Simulation summary

- NaLaZr2O6 (space group Imm2), +3.6% biaxial strain in (001), no Poisson relaxation: PBEsol calculated minimum vertical band gap 3.703 eV
- LaScAl2O6 (space group P21/c): PBEsol electron band mass 0.57 m_0
- rock-salt rubidium chloride: PBE+D3 Hill-averaged Poisson ratio 0.265, polycrystalline longitudinal sound velocity 2.934 km s⁻¹, polycrystalline transverse sound velocity 1.659 km s⁻¹, elastic-constant Debye temperature TD 162.8 K [lab value: Poisson's ratio = 0.297 (rock salt, 295 K, Hill average from single-crystal stiffnesses, ultrasonic pulse), longitudinal speed of sound = 3.077 km/s (isotropic speed), transverse speed of sound = 1.65 km/s (rock salt, 300 K, Hill average of single-crystal elastic constants, resonance), Debye temperature = 165 K]
- PbMoSe4 (space group P3m1): LDA electronic density of states near the Fermi level (within about 0.2 eV) 0.704 states/eV per atom
- HfZr3S8 (space group I-42m): PBEsol electron band mass 0.21 m_0
- Ca2AlVO6 (space group Fm-3m), at 6 GPa: PBEsol calculated minimum vertical band gap 1.290 eV
- HfO2 (space group Pca21): SevenNet-0 (machine-learned potential) V/N 11.2 Å³ per atom [lab value: HfO2 (P21/c): volume = 11.53 Å³/atom (diffraction)]
- Sr2TiFeO6 (space group Fm-3m), +3% uniaxial strain along [110], other dimensions held: vdW-DF2 calculated electronic band gap 0.00 eV
- ZrSnSe4, atomically thin sheet, biaxial strain ε∥ = -0.75%: revPBE calculated electronic band gap 0.00 eV
- sodium lanthanum titanate (space group P4/mmm): PBEsol arithmetic mean of the Voigt and Reuss shear moduli 99.48 GPa, E_Hill 254.7 GPa, C11 348.0 GPa, C12 92.91 GPa, C13 128.3 GPa
- Mn2Ni4InGa (space group R-3m), -1.2% [1-100] uniaxial strain: PET-OMat-S (machine-learned potential) strain energy 0.081 meV/atom, uniaxial stress σ (positive in tension) -0.342 GPa
- TaSi4C5 (space group Imm2): PET-MAD-S 1.6 (machine-learned potential) formation energy per atom -0.17 eV/atom
- In4PAs3 (space group R3m), -1.2% [11-20] uniaxial strain: r2SCAN strain energy 1.058 meV/atom, uniaxial stress σ (positive in tension) -1.011 GPa
- HfZrH4 (space group P4/mmm): r2SCAN average distance from each atom to its closest neighbor 2.045 Å
- Hf5S6Se2Te2 (space group Cm), -1% [100] uniaxial strain: optB88-vdW (remark: doubtful) electronic density of states near the Fermi level (within about 0.4 eV) 0.115 states/eV per atom
- hafnium nitride (space group P63mc), at 5 GPa: r2SCAN (remark: doubtful: it includes the strain energy of another functional's geometry) ΔH relative to P63/mmc 552.3 meV/atom